DFT results

When SrRuSn3 (I4mm) is calculated with r²SCAN, the a-axis lattice constant is 4.831 Å and the cell parameter along the c axis is 11.10 Å.
When RbCuC2 (P42/mmc) is calculated with r²SCAN, the a-axis lattice constant is 4.893 Å and the cell parameter along the c axis is 8.331 Å. When RbCuC2 (P42/mmc) is measured, a = 4.936, c = 8.173 Å (10 K, time-of-flight neutron powder diffraction).
We ran r²SCAN on Nb substituting for Sn (site 1 of 2) in SnSi3C2Ge2 (Pm) (1 in 4) and found that its a-axis lattice constant is 6.255 Å, its b-axis length is 3.590 Å, its cell parameter along the c axis is 12.01 Å, its average nearest-neighbor distance at the 3-coordinate dopant site is 2.128 Å and its relative change in mean atomic volume is -0.692 %.
When Ba₄HfO₆ (#167) is calculated with r²SCAN, the a-axis lattice constant is 10.39 Å and the cell parameter along the c axis is 12.91 Å.
When Y substituting for La in LaPdSi (P213) (1 in 8) is calculated with r²SCAN, the a-axis lattice constant is 6.446 Å, the average nearest-neighbor distance at the 20-coordinate dopant site is 3.612 Å and the relative change in mean atomic volume is -1.093 %.
When As substituting for Si (8-fold site) in Nb5Si4 (P63/mcm) (1 in 16) is calculated with r²SCAN, the a-axis lattice constant is 7.831 Å, the cell parameter along the c axis is 5.341 Å, the average nearest-neighbor distance at the 8-coordinate dopant site is 2.581 Å and the relative change in mean atomic volume is 0.550 %.
We ran r²SCAN on Au₈Sb (#139) and found that its a-axis lattice constant is 8.956 Å, its cell parameter along the c axis is 4.119 Å, its crystal density is 17.06 g cm⁻³, its mean nearest-neighbor separation is 2.908 Å and its shortest interatomic distance is 2.882 Å.
When a lead-on-indium substitution (Pb(In)) (site 5 of 5) in In₅Ga₂P₄As₃ (#8) (on 1 of 10 sublattice sites) is calculated with r²SCAN, the a-axis lattice constant is 18.18 Å, the b-axis length is 4.159 Å, the cell parameter along the c axis is 10.22 Å, the average nearest-neighbor distance at the 4-coordinate dopant site is 2.734 Å and the relative change in mean atomic volume is 1.728 %.
We ran r²SCAN on a phosphorus-on-sulfur substitution (P(S)) (site 4 of 4) in Zr₂CoS₄ (#8) (doped with 5% phosphorus) and found that its a-axis lattice constant is 13.34 Å, its b-axis length is 3.673 Å, its cell parameter along the c axis is 6.332 Å, its average nearest-neighbor distance at the doped site is 2.246 Å and its relative change in mean atomic volume is 1.417 %.
We ran r²SCAN on an yttrium-on-scandium substitution (Y(Sc)) (site 1 of 2) in CaSc₄Se₅ (#12) (on 1 of 12 sublattice sites) and found that its a-axis lattice constant is 13.08 Å, its b-axis length is 3.935 Å, its cell parameter along the c axis is 9.639 Å, its average nearest-neighbor distance at the 6-coordinate dopant site is 2.839 Å and its relative change in mean atomic volume is 1.219 %.
When Ta₂Co₆B (#225) is calculated with r²SCAN, the a-axis lattice constant is 7.350 Å.
We ran GGA-PBEsol on AgHg₂GaS₂Se₂ (#8) and found that its a-axis lattice constant is 15.04 Å, its b-axis length is 4.075 Å, its cell parameter along the c axis is 7.107 Å, its crystal density is 6.740 g cm⁻³, its mean nearest-neighbor separation is 2.438 Å and its angle between the a and c axes of the conventional cell is 115.0 deg.